Simulation summary

α-ZnP<sub>2</sub> in P4<sub>3</sub>2<sub>1</sub>2, uniaxially strained by -1.5% along [001] by DFT (PBEsol) -> volume per atom 19.2 Å³ per atom [experiment: unstrained ZnP2 (P41212): volume = 19.99 Å³/atom (diffraction)]
NaRhS<sub>2</sub> in P-3m1, uniaxially strained by +2% along [11-20] by r2SCAN+D3(BJ)-ATM -> volume per atom 17.7 Å³ per atom
SrCaTi<sub>2</sub>SnO<sub>8</sub> in Cm by HSE06 hybrid DFT -> volume per atom 13.4 Å³ per atom
LaRhP in P-6m2 by r2SCAN meta-GGA -> volume per atom 20.7 Å³ per atom
AlSi<sub>3</sub>C<sub>3</sub>N in Pm by r2SCAN meta-GGA -> volume per atom 10.4 Å³ per atom
In<sub>3</sub>C<sub>2</sub> in R-3m by PET-OMAD-S (machine-learned potential) -> volume per atom 16.0 Å³ per atom
BaMgOS in P6<sub>3</sub>mc by r2SCAN meta-GGA -> volume per atom 22.6 Å³ per atom
HfCu<sub>3</sub>Se<sub>4</sub> in P-43m by HSE06 hybrid DFT -> volume per atom 24.2 Å³ per atom
SrCaNBr in R-3m by PET-OMAD-S+D3(BJ) (machine-learned potential) -> volume per atom 20.8 Å³ per atom
ordered Sr<sub>0.5</sub>Ca<sub>0.5</sub>IrSi in P4mm by PET-OMat-S (machine-learned potential) -> volume per atom 21.8 Å³ per atom
In4NPAs2 in R3m, -1% uniaxial strain along [1-100] by SevenNet-0 (machine-learned potential) -> volume per atom 25.0 Å³ per atom
RbAlPH in P6<sub>3</sub>mc, +1.5% isotropic strain within the (0001) plane by SCAN -> volume per atom 22.1 Å³ per atom
MoPt<sub>2</sub>Au<sub>2</sub> in P-3m1 by HSE06 hybrid DFT -> volume per atom 16.1 Å³ per atom
ordered Cd<sub>0.2</sub>Hg<sub>0.6</sub>Zn<sub>0.2</sub>Se in Imm2, under 2 GPa by DFT (PBEsol) -> volume per atom 26.4 Å³ per atom
HgZn3S2Te2 in R3m by PET-OMat-S (machine-learned potential) -> volume per atom 26.2 Å³ per atom
Sr<sub>2</sub>SiO<sub>4</sub> in I4/mmm by r2SCAN meta-GGA -> volume per atom 12.0 Å³ per atom